Nb3Au2 in I4/mmm / OFR2 / V/N: 17.3 Å^3/atom; vs observed: volume 17.34 Å³/atom (diffraction)
GeLaN₂O₂Sc in P3m1, No. 156 / DD-RSH-CAM / calculated energy band gap: 3.01 eV
Al₅Ni₄Rh in P3m1, No. 156, at 2 GPa / r2SCAN+rVV10 / N(E) within ~0.2 eV of E_F: 0.545 states/eV per atom
MgInF5 in C2/c / LDA / calculated minimum direct band gap: 4.241 eV
Cu4Ag2Al9 in P-1 / PET-MAD-S 1.6 (machine-learned potential) / V/N: 14.7 Å^3/atom
MgPd₂Zr in I4mm, No. 107 / PBEsol / calculated energy band gap: 0.00 eV
NiW in Pm3̄m, No. 221 / PET-OMat-S (machine-learned potential) (remark: doubtful: the cell is unstable against strain in DFT) / elastic constant C11: 128.9 GPa / elastic constant C12: 304.7 GPa / elastic constant C44: 66.48 GPa
KScTe₂ in R3̄m, No. 166 / AM05 / incompressibility: 31 GPa
InP in P63/mmc / LDA / V/N: 20.1 Å^3/atom; vs observed: InP (F-43m): volume 25.27 Å³/atom (diffraction)
BaInO₆Ti₂ in Cm, No. 8 / r²SCAN / mean In-site bond distance (CN = 6): 2.630 Å
InPd₂Sr in Pmma, No. 51 / PET-MAD-S 1.6 (machine-learned potential) / V/N: 22.8 Å^3/atom
AsHf₆Sn₂ in P6̄2m, No. 189 / HSE06 / calculated energy band gap: 0.00 eV
Cr₂W₅ in C2/m, No. 12, +2.4% biaxial strain in the (010) plane / PBEsol / V/N: 15.0 Å^3/atom
Ag₂Cl₆LiSb in R3, No. 146 / r²SCAN (remark: doubtful) / m_h* (harmonic average over directions): 2.232 m_e
InNZr₃ in Pm3̄m, No. 221, -1% uniaxial strain along [001] / AM05 (remark: doubtful) / strain energy per atom: -0.233 meV atom⁻¹
HfVSi in P4/nmm / MS-B86bl / ΔH_f: -0.72 eV per atom